HfCl4 [P2/c], -0.75% biaxial strain in the (001) plane by PBE+D3(BJ) => cell volume per atom 27.0 Å³ per atom; vs experiment: unstrained HfCl4 (P2/c): volume = 27.35 Å³/atom (diffraction)
ZrNbMo2 [P2/m] by DFT-r2SCAN => cell volume per atom 17.5 Å³ per atom
MnP-type PdSi, (001) biaxial strain, ε = +0.75% by PET-OMat-S (machine-learned potential) => cell volume per atom 15.2 Å³ per atom; vs experiment: unstrained PdSi (Pnma): volume = 14.51 Å³/atom (diffraction)
marcasite FeTe2 [Pnnm, No. 58], uniaxially strained by +2% along [010] by DFT-PBEsol => cell volume per atom 20.6 Å³ per atom; vs experiment: unstrained FeTe2 (Pnnm): volume = 21.44 Å³/atom (diffraction)
orthorhombic HfVO4 [Cmmm, No. 65], uniaxially strained by +0.75% along [001] by DFT-PBEsol => cell volume per atom 11.1 Å³ per atom
tetragonal CsPbIBr2 [P4/mmm, No. 123] by PET-OMAD-S (machine-learned potential) => cell volume per atom 43.1 Å³ per atom
LiVNbO4 [P4322] by DFT-PBEsol (remark: not the ground state) => cell volume per atom 10.9 Å³ per atom
orthorhombic Ba2SrTi3O9 [Cmmm, No. 65], uniaxially strained by -1.2% along [100] by rigid-ion Morse (force field) => cell volume per atom 12.5 Å³ per atom
cubic CdSnGa4O8 [F-43m, No. 216] by MACE-MPA-0 (machine-learned potential) => cell volume per atom 12.3 Å³ per atom
CdZnAsCl [R3m], at 1.5 GPa by PET-OMAD-S (machine-learned potential) => cell volume per atom 24.3 Å³ per atom
orthorhombic perovskite SrZrO3 [Pnma, No. 62], (001) biaxial strain, ε = +1.5% by rigid-ion Morse (force field) => cell volume per atom 14.3 Å³ per atom; vs experiment: unstrained SrZrO3 (Pnma): volume = 13.79 Å³/atom (diffraction)
Pb2Zn2S3Te [P3m1] by PET-OMat-S (machine-learned potential) => cell volume per atom 29.0 Å³ per atom
CoCuAl2 [P4/mmm], at 10 GPa by PET-OMat-S (machine-learned potential) => cell volume per atom 11.7 Å³ per atom
rhombohedral Na5F3Cl2 [R-3m, No. 166], at 3 gigapascals by MACE-MPA-0 (machine-learned potential) => cell volume per atom 15.7 Å³ per atom
SnGe7 [P3m1], +3% biaxial strain in the (0001) plane by GFN1-xTB (tight binding) => cell volume per atom 26.2 Å³ per atom
TiN [P63/mmc], +1% uniaxial strain along [11-20] by MEAM (force field) => cell volume per atom 9.8 Å³ per atom; vs experiment: unstrained TiN (Fm-3m): volume = 9.51 Å³/atom (diffraction)